DFT results

Sr2Au3Ga in Pmm2, no. 25, neutral Au on the Ga site (AuGa), 24-atom cell
functional: r²SCAN+SOC
density of states within about 0.4 eV of the Fermi energy: 0.477 states/eV per atom

Ca6VSO7 in F-43m, no. 216
functional: DFT (PBEsol)
cell volume per atom: 14.9 Å³ per atom

Mg14CuAl in P-6m2, neutral Al-on-Mg antisite (next to 12 Mg), 48-atom cell, from the pure elements
functional: r²SCAN+D3(BJ)
formation energy E_f: -0.07 eV

Fr2NaAsBr6 in Fm-3m, no. 225, (110) surface plane, 11.7 Å film
functional: HSE06 hybrid DFT
calculated E_g (direct): 3.127 eV

NiHfAs2 in P4/nmm, (100) surface, 9.5 Å film
functional: HISS
calculated band gap: 0.00 eV

Ba2SrZn2Ga2 in R-3m, neutral Ba-on-Sr antisite, 28-atom cell
functional: DFT (PBEsol)
density of states within about 0.4 eV of the Fermi energy: 0.892 states/eV per atom

SrNi3Si2 in P6_3/mmc, no. 194, neutral Sr vacancy (VSr), 36-atom cell
functional: HSE06 hybrid DFT
density of states within about 0.4 eV of the Fermi energy: 0.353 states/eV per atom

NbRu6Al5 in Immm, no. 71, (001) surface plane, 6.4 Å film
functional: DFT (PBEsol)
surface energy per unit area: 2.52 J m⁻²

InGa2AlP2As2 in Fmm2, no. 42
functional: HSE06 hybrid DFT
incompressibility: 76 GPa

Fe3Ni2 in Pmna
functional: r²SCAN+rVV10
net spin moment: 1.95 μB per atom
measured: Fe0.6Ni0.4 (alloy, Fm-3m): saturation moment per atom 1.8 μB (experimental value quoted from Swartzendruber et al.)

TiWCo3Al3 in P-4m2, neutral W-on-Co antisite (next to 4 Al, 4 Co and 4 W), 32-atom cell
functional: HSE06 hybrid DFT
density of states within about 0.4 eV of the Fermi energy: 0.262 states/eV per atom
spin polarisation near the Fermi level: -9.53 %
net spin magnetic moment per cell: 24.73 μB
maximum spin magnetic moment on a single atom: 2.097 μB

Ni4CuRhAl8 in Cmmm, no. 65
functional: BEEF-vdW
remark: doubtful: it includes the strain energy of another functional's geometry
ΔH_f: -0.17 eV atom⁻¹

Sb3Se2 in R-3m, no. 166, neutral Sb vacancy (VSb) (3-fold site), 35-atom cell, Sb-rich
functional: optB86b-vdW
remark: doubtful: it includes the strain energy of another functional's geometry
formation energy E_f: 0.88 eV

La8PtPd5 in I-4
functional: MS-PBEl
density of states within about 0.4 eV of the Fermi energy: 0.969 states/eV per atom

Ca2Pd4InSn in P-3m1, no. 164, (10-10) surface plane, 7.9 Å film
functional: HSE06 hybrid DFT
vacuum work function: 3.39 eV

Ta3NiS6 in P6_322, no. 182, neutral Ta vacancy (VTa) (site 1 of 2), 40-atom cell, from the pure elements
functional: SevenNet-0 (machine-learned potential)
formation energy E_f: 3.63 eV

Ni2AuIn4, (10-11)-oriented film, about 7 Å thick (on the ordered crystal's own axes)
functional: HSE06 hybrid DFT
vacuum work function: 4.00 eV

Ga5NAs4 in Imm2, no. 44, neutral Ga vacancy (VGa) (next to 1 N), 30-atom cell
functional: r2SCAN meta-GGA
density of states within about 0.4 eV of the Fermi energy: 0.253 states/eV per atom

LaBiO4 in C2/c, no. 15, (001) surface plane, 10.3 Å film
functional: HSE06 hybrid DFT
calculated band gap: 2.28 eV

Sc2S2Se in Immm, no. 71, substitutional Y on the Sc site (YSc), 1 in 18
functional: PBE0
calculated largest E_g near the Fermi energy: 2.957 eV
calculated HOMO-LUMO gap: 2.957 eV

orthorhombic perovskite ZnGeO3
functional: HSE06 hybrid DFT
calculated largest E_g near the Fermi energy: 4.003 eV
calculated HOMO-LUMO gap: 4.003 eV

BaSrSnTe3 in C2, no. 5
functional: GLLB-SC
calculated band gap: 2.60 eV

Mg3Y3CuGe2 in P-62m, no. 189
functional: DFT-LDA
density of states within about 0.4 eV of the Fermi energy: 0.374 states/eV per atom

Sr2CaAg2Al7 in C2/m, no. 12, neutral Al vacancy (VAl) (site 1 of 3), 36-atom cell, from the pure elements
functional: DFT (PBEsol)
formation energy E_f: 1.52 eV

HfSnSe4 in P2_1/m, no. 11, ultrathin sheet, 1 layer
functional: rev-vdW-DF2
ionisation energy: 5.96 eV

Ba2Sr2SnS5 in Cm
functional: SCAN
onset energy of strong light absorption (abs. coeff. 10/μm): 1.840 eV
n at 589 nm: 1.655
n at 193 nm: 1.981
k (193 nm): 1.307

Rb2ZrSb2 in Ibam, no. 72
functional: DFT (PBEsol)
cell volume per atom: 42.2 Å³ per atom

CaCu2Al2 in P4/nmm, no. 129, (100) surface plane, 8.3 Å film
functional: DFT (PBEsol)
vacuum work function: 3.90 eV

Sc6In2O in Fm-3m, no. 225, neutral interstitial In (In_i), 36-atom cell, from the pure elements
functional: BEEF-vdW
remark: doubtful: it includes the strain energy of another functional's geometry
formation energy E_f: 3.36 eV

CsCuF3 in I4/mcm, no. 140, (100) surface plane, 9.7 Å film
functional: r2SCAN meta-GGA
surface energy per unit area: 0.29 J m⁻²

Mg2HgZnSe4 in I-4, no. 82
functional: DFT (PBEsol)
electron band mass: 0.12 m_e

RbScGeBr6 in P312, Ti substituting for Sc, 1 in 6
functional: r2SCAN meta-GGA
remark: doubtful
substitutional energy: 2.19 eV